formula	space group	functional	result	lab value
ZnGeN2	R3m, #160	DFT (PBE)	Hill shear modulus 73.73 GPa; polycrystalline Young's modulus (Hill) 189.0 GPa; elastic stiffness c11 259.6 GPa; elastic stiffness c12 107.4 GPa; elastic stiffness c13 69.55 GPa; elastic stiffness c33 288.9 GPa	-
rock-salt NaBr	-	DFT (PBE)	Hill shear modulus 11.15 GPa; polycrystalline Young's modulus (Hill) 28.05 GPa; E − E(CsCl-type) -151.0 meV/atom; Hill-averaged Poisson ratio 0.258; longitudinal sound velocity vl (polycrystalline) 3.317 km/s; shear sound speed (polycrystalline) 1.894 km/s	shear modulus = 11.4 GPa, Young's modulus = 29.26 GPa (NaCl structure, polycrystal, 298 K, Voigt-Reuss-Hill average of single-crystal constants, from single-crystal elastic constants), Poisson's ratio = 0.26 (cubic, 293 K, polycrystal average from single-crystal data), longitudinal speed of sound = 3.284 km/s (298 K), transverse speed of sound = 1.928 km/s (rock salt, 298 K, Hill average of single-crystal elastic constants, ultrasonic pulse)
CdZn7Te8	R3m	PET-OMAD-S (machine-learned potential)	Hill shear modulus 21.32 GPa; polycrystalline Young's modulus (Hill) 55.64 GPa; elastic stiffness c11 80.09 GPa; elastic stiffness c12 32.97 GPa; elastic stiffness c13 28.39 GPa; elastic stiffness c33 87.71 GPa	-
Sn2GeSeTe2	P-3m1, #164	optB88-vdW	Hill shear modulus 29.74 GPa; polycrystalline Young's modulus (Hill) 72.49 GPa; elastic stiffness c11 80.36 GPa; elastic stiffness c12 18.30 GPa; elastic stiffness c13 30.19 GPa	-